According to HSE06 hybrid DFT, Ag2SiS3 in Cc, no. 9 (-3% uniaxial deformation along [010]) has an atomic volume of 21.4 A^3/atom.
According to SevenNet-0 (machine-learned potential), BaSiF6 in Fm-3m, no. 225 (remark: without LO-TO splitting) has a highest-frequency Γ mode without LO–TO splitting of 692 1/cm.
At the HSE06 hybrid DFT level, ScW2B6 in P6/mmm shows a calculated bandgap energy of 0.00 eV.
At the HISS level, MoCd3N4 in Pmn21, no. 31 shows a calculated lowest direct bandgap of 3.115 eV.
At the DFT (PBEsol) level, Sc4S4TeSe in Imm2, no. 44 (remark: without LO-TO splitting) shows a highest-frequency Γ mode without LO–TO splitting of 371 1/cm.
At the r2SCAN+D3(BJ)-ATM+SOC level, RbAg2RhF6 in R-3 (-0.8% biaxial strain in the (11-20) plane) shows an atomic volume of 16.1 A^3/atom.
According to AM05, ZnBeB in F-43m, no. 216 (remark: without LO-TO splitting) has a highest-frequency Γ mode without LO–TO splitting of 524 1/cm.
At the SCAN level, TaW3Mo3Al in R3 shows a DOS within ~0.2 eV of EF of 0.752 states/eV per atom.
According to DFT (PBEsol), PbInNb in Cmcm, no. 63 (remark: without LO-TO splitting) has a highest-frequency Γ mode without LO–TO splitting of 192 1/cm.
According to HSE06 hybrid DFT, Cd3Hg3SeTe5 in P3m1, no. 156 has a calculated bandgap energy of 0.20 eV.
According to HSE06 hybrid DFT, GaZnTi in P-6m2, no. 187 (remark: without LO-TO splitting) has a highest-frequency Γ mode without LO–TO splitting of 263 1/cm.
According to DFT (PBEsol), wurtzite AlN in P63mc, no. 186 (under biaxial strain of -2.25% in the (11-20) plane) has an atomic volume of 10.2 A^3/atom. In experiments on unstrained AlN (P63mc), the volume is 10.43 Å³/atom (diffraction).
According to PET-OMat-S (machine-learned potential), ZnCdGe2As4 in I-4, no. 82 has an atomic volume of 25.0 A^3/atom.
According to HSE06 hybrid DFT, NbTaLi2O6 in Amm2, no. 38 has a calculated lowest direct bandgap of 5.079 eV.
According to DFT (PBEsol), InLaSe3 in P21/m, no. 11 (constrained to the YInSe3 lattice) has an average nearest-neighbor distance of 2.695 angstrom and an average distance from the La site to its 6 nearest neighbors of 2.939 angstrom.
At the SevenNet-0+D3(BJ) (machine-learned potential) level, SiO2 in C2 (-1.6% biaxial strain in the (010) plane) shows an atomic volume of 14.6 A^3/atom. Experiment gives unstrained SiO2 (P3121) a volume of 12.58 Å³/atom (diffraction).